compound	space group	system	experiment	functional	remark	result
Ir3V	I4/mmm, #139	neutral antisite vanadium on the iridium sublattice (site 1 of 2), supercell of 32 atoms, under iridium-rich conditions	-	r²SCAN+SOC	-	defect formation energy 1.43 eV
ScInO3	C2/m, #12	(100)-oriented surface, 11.6 Å thin film	-	vdW-DF-C09	doubtful: it includes the strain energy of another functional's geometry	surface energy 1.34 J/m²
tetradymite-type Sb2SeTe2	-	two-dimensional structure, number of layers: 3	bulk Sb2SeTe2 (R-3m): band gap = 0.34 eV (296 K, optical transmission)	HSE06	-	theoretical smallest direct gap 0.441 eV
NiCuO4	Imma	-	-	r2SCAN	doubtful	density of states within about 0.4 eV of the Fermi level 0.350 states/eV per atom; spin polarisation near the Fermi level 80.20 %
Ti3Zr2HfN6	Cm, #8	sulfur replacing nitrogen (SN) (next to 1 Hf, 3 Ti and 2 Zr), S doping level: 4.17%	-	PBEsol	-	density of states within about 0.4 eV of the Fermi level 0.385 states/eV per atom
FeMnCl4	C2/m, #12	two-dimensional structure, number of layers: 2	-	LDA	-	net moment 1.50 μB per atom
Fe2PtNi	Pmmm	(110) surface, 6.3 Å film	-	optB88-vdW	-	density of states within about 0.2 eV of the Fermi level 0.831 states/eV per atom; spin polarisation near the Fermi level -69.26 %; largest spin moment on one atom 2.932 μB
BaSeS3	P21/m	-	-	PBEsol+D3	-	hole mass (harmonic mean over directions) 0.589 m_e
cesium triiodide	Pnma, #62	(010)-oriented surface, 6.8 Å thin film	-	PBE0@PBE	-	electron affinity 3.28 eV
Bi2TiZr2Mg	Immm, #71	(100)-oriented surface, 6.3 Å thin film	-	PET-MAD-S 1.6 (machine-learned potential)	-	surface energy 1.08 J/m²
MoSeTe	R3m	sheet, 1 layer	-	LDA	-	cleavage energy 0.32 J/m²
ordered Sn0.5Si0.5C	I-42d, #122	(110)-oriented surface, 6.7 Å thin film	-	PBE	-	ionization potential 4.99 eV
H3OCl	-	sulfur replacing oxygen (SO) in a sheet, sublattice concentration 1/4	-	PBE	-	mean distance from the doped site to its 3 nearest neighbours 1.426 Å
titanium dioxide	P3221, #154	(10-11)-oriented surface, 3.9 Å thin film	TiO2 (rutile, P42/mnm): mean surface energy = 2.2 J/m² (calorimetry)	r²SCAN+rVV10	doubtful: it includes the strain energy of another functional's geometry	surface energy 0.63 J/m²
TaSSe	P3m1, #156	phosphorus replacing selenium (PSe) (site 4 of 4), sublattice concentration 1/12	-	PET-OMAD-S (machine-learned potential)	doubtful: it includes the strain energy of another functional's geometry	substitution energy 1.48 eV
α-germanium selenide	Pnma, #62	two-dimensional structure, number of layers: 2	-	rev-vdW-DF2	doubtful	cleavage energy 0.47 J/m²